DFT results

We ran PBEsol on scheelite WSrO4 (pressure: 2.5 GPa) and found that its unit-cell parameter a is 5.358 Å, its c lattice constant is 11.67 Å, its crystal density is 6.651 g/cm^3, its mean distance to the closest neighbouring atom is 1.907 Å, its shortest O–neighbor distance in the first coordination shell is 1.784 Å and its longest O–neighbour distance in the first coordination sphere is 1.784 Å. Experimentally, WSrO4 (scheelite type, I41/a) at ambient pressure has a = 5.4, c = 11.91 Å. Experimentally, WSrO4 (tetragonal, I41/a) at ambient pressure has a density of 6.372 g/cm³ (X-ray).
We ran PBEsol on Ni8GeSi3 [Imm2] (at 8 GPa) and found that its unit-cell parameter a is 3.857 Å, its lattice parameter b is 9.745 Å, its c lattice constant is 6.686 Å, its crystal density is 8.280 g/cm^3, its mean distance to the closest neighbouring atom is 2.286 Å and its shortest Ni–neighbor distance in the first coordination shell is 2.199 Å.
When VSn3RbO9 [#188] is calculated with PBE+U, the unit-cell parameter a is 7.482 Å and the c lattice constant is 10.63 Å.
When MoW2Si6 [#69] (+1.6% uniaxial deformation along [010]) is calculated with PBE, the unit-cell parameter a is 4.548 Å, the lattice parameter b is 7.995 Å, the c lattice constant is 13.65 Å, the crystal density is 8.458 g/cm^3, the mean distance to the closest neighbouring atom is 2.627 Å and the shortest Si–neighbor distance in the first coordination shell is 2.626 Å.
When LiCoF4 [P21/c] (spins ferromagnetic) is calculated with PBE, the unit-cell parameter a is 5.505 Å, the lattice parameter b is 4.776 Å, the c lattice constant is 5.617 Å, the crystal density is 3.503 g/cm^3, the mean distance to the closest neighbouring atom is 1.924 Å and the interaxial angle β in the conventional cell is 114.4 degrees. In experiments on LiCoF4 (P21/c), a = 5.447, c = 5.54 Å (Guinier X-ray powder diffraction, on the paper's own axes).
When epsilon-FeSi is calculated with PBE, the unit-cell parameter a is 4.444 Å, the crystal density is 6.351 g/cm^3, the mean distance to the closest neighbouring atom is 2.272 Å, the shortest Si–neighbor distance in the first coordination shell is 2.272 Å and the longest Si–neighbour distance in the first coordination sphere is 2.755 Å. Experimentally, it has a = 4.49 Å (B20, powder, mechanically alloyed, formed alongside B2 Fe(Al,Si)) and a density of 6.1 g/cm³.
We ran PBE on body-centered cubic Nb (pressure: 16 GPa) and found that its unit-cell parameter a is 3.219 Å, its crystal density is 9.252 g/cm^3, its mean distance to the closest neighbouring atom is 2.788 Å, its shortest Nb–neighbor distance in the first coordination shell is 2.788 Å, its longest Nb–neighbour distance in the first coordination sphere is 2.788 Å and its relative volume variation is -7.670 %. Experiment gives Nb (Im-3m) at ambient pressure a = 3.3 Å (293 K, X-ray diffraction) and a density of 8.55 g/cm³ (298 K).
When SnRuSr2O6 [#87] is calculated with PBEsol, the unit-cell parameter a is 5.581 Å, the c lattice constant is 8.111 Å, the crystal density is 6.454 g/cm^3 and the mean distance to the closest neighbouring atom is 2.105 Å.
When Hf3GeO8 [#25] (pressure: 3 GPa) is calculated with PBEsol, the unit-cell parameter a is 3.473 Å, the lattice parameter b is 6.994 Å, the c lattice constant is 5.204 Å, the crystal density is 9.669 g/cm^3, the mean distance to the closest neighbouring atom is 1.946 Å and the shortest Ge–neighbor distance in the first coordination shell is 1.833 Å.
We ran rev-vdW-DF2 on FeSe [#67] (+3% uniaxial deformation along [010]) and found that its unit-cell parameter a is 5.105 Å, its lattice parameter b is 5.335 Å, its c lattice constant is 5.479 Å, its crystal density is 6.001 g/cm^3, its mean distance to the closest neighbouring atom is 2.336 Å and its shortest Fe–neighbor distance in the first coordination shell is 2.336 Å. As measured, FeSe (Cmme) has a = 5.309, b = 5.331, c = 5.487 Å (50 K, neutron powder diffraction, on the paper's own axes). As measured, unstrained FeSe (P4/nmm) has a density of 6.7 g/cm³ (300 K).
When Co3GeSnS2 [#166] ((0001) biaxial strain, ε = -1.5%) is calculated with PBEsol, the unit-cell parameter a is 5.038 Å, the c lattice constant is 13.12 Å, the crystal density is 7.467 g/cm^3, the mean distance to the closest neighbouring atom is 2.266 Å, the shortest Co–neighbor distance in the first coordination shell is 2.143 Å and the longest Co–neighbour distance in the first coordination sphere is 2.143 Å.
When Al2Ni5Pt [#166] (pressure: 4 GPa) is calculated with PBE, the unit-cell parameter a is 4.053 Å, the c lattice constant is 20.03 Å, the crystal density is 9.488 g/cm^3, the mean distance to the closest neighbouring atom is 2.422 Å, the shortest Ni–neighbor distance in the first coordination shell is 2.363 Å and the longest Ni–neighbour distance in the first coordination sphere is 3.045 Å.
When HgCdTe2 [#156] ((0001) biaxial strain, ε = +1%) is calculated with PBEsol, the unit-cell parameter a is 4.642 Å, the c lattice constant is 7.475 Å, the crystal density is 6.763 g/cm^3, the mean distance to the closest neighbouring atom is 2.828 Å, the shortest Cd–neighbor distance in the first coordination shell is 2.827 Å and the longest Cd–neighbour distance in the first coordination sphere is 2.827 Å.
When Bi2EuO4Br [#123] is calculated with PBE, the unit-cell parameter a is 3.949 Å, the c lattice constant is 9.414 Å, the crystal density is 8.073 g/cm^3 and the mean distance to the closest neighbouring atom is 2.443 Å. In experiments on it, a = 3.901, c = 9.179 Å (diffraction).
We ran PBE+D3(BJ) on TaSbCl [#156] (pressure: 4 GPa) and found that its unit-cell parameter a is 3.109 Å, its c lattice constant is 7.208 Å, its crystal density is 9.306 g/cm^3, its mean distance to the closest neighbouring atom is 2.653 Å, its shortest Sb–neighbor distance in the first coordination shell is 2.943 Å and its longest Sb–neighbour distance in the first coordination sphere is 3.109 Å.
We ran PBEsol on double perovskite TaGaSr2O6 [#225] and found that its unit-cell parameter a is 7.887 Å, its crystal density is 7.065 g/cm^3, its mean distance to the closest neighbouring atom is 2.134 Å, its shortest Ta–neighbor distance in the first coordination shell is 1.974 Å and its longest Ta–neighbour distance in the first coordination sphere is 1.974 Å.
We ran r2SCAN on Ti7HfSi7Ge [#6] (pressure: 3 GPa) and found that its unit-cell parameter a is 6.538 Å, its lattice parameter b is 3.642 Å, its c lattice constant is 10.02 Å, its crystal density is 5.447 g/cm^3, its mean distance to the closest neighbouring atom is 2.483 Å and its shortest Hf–neighbor distance in the first coordination shell is 2.622 Å.
We ran rev-vdW-DF2 on Sn2Ge2SSe2Te [#6] and found that its unit-cell parameter a is 4.580 Å, its lattice parameter b is 4.053 Å, its c lattice constant is 22.67 Å, its crystal density is 5.527 g/cm^3, its mean distance to the closest neighbouring atom is 2.659 Å and its interaxial angle β in the conventional cell is 90.27 degrees.
When ZrHfSc4Ba2O12 [#6] is calculated with PBEsol, the unit-cell parameter a is 5.404 Å, the lattice parameter b is 8.202 Å, the c lattice constant is 5.657 Å, the crystal density is 6.068 g/cm^3, the mean distance to the closest neighbouring atom is 2.127 Å and the interaxial angle β in the conventional cell is 90.09 degrees.
When Si2CGe [#156] is calculated with PBEsol, the unit-cell parameter a is 3.378 Å, the c lattice constant is 18.05 Å, the crystal density is 3.933 g/cm^3, the mean distance to the closest neighbouring atom is 2.052 Å, the shortest Si–neighbor distance in the first coordination shell is 1.893 Å and the longest Si–neighbour distance in the first coordination sphere is 2.334 Å.
When β-FeB ((001) biaxial strain, ε = +1.2%) is calculated with PBE, the unit-cell parameter a is 5.475 Å, the lattice parameter b is 2.982 Å, the c lattice constant is 3.960 Å, the crystal density is 6.849 g/cm^3, the mean distance to the closest neighbouring atom is 1.965 Å and the shortest B–neighbor distance in the first coordination shell is 1.802 Å. Experimentally, FeB (Pnma) has a = 5.493 Å (polycrystal, XRD, on the paper's own axes). Experimentally, unstrained FeB (Pnma) has a density of 6.75 g/cm³.
When Ta3VO10 [Pm] (-1% biaxial strain in the (001) plane) is calculated with PBE, the unit-cell parameter a is 3.888 Å, the lattice parameter b is 3.779 Å, the c lattice constant is 12.94 Å, the crystal density is 6.585 g/cm^3, the mean distance to the closest neighbouring atom is 1.866 Å and the shortest V–neighbor distance in the first coordination shell is 1.611 Å.
We ran PBEsol on Ga3Sc2YN6 [#156] (pressure: 6 GPa) and found that its unit-cell parameter a is 3.123 Å, its c lattice constant is 14.95 Å, its crystal density is 6.209 g/cm^3, its mean distance to the closest neighbouring atom is 2.171 Å, its shortest Sc–neighbor distance in the first coordination shell is 2.191 Å and its longest Sc–neighbour distance in the first coordination sphere is 2.219 Å.
We ran PBE on GaSn [I-4m2] and found that its unit-cell parameter a is 5.558 Å, its c lattice constant is 3.104 Å, its crystal density is 6.526 g/cm^3 and its mean distance to the closest neighbouring atom is 2.885 Å.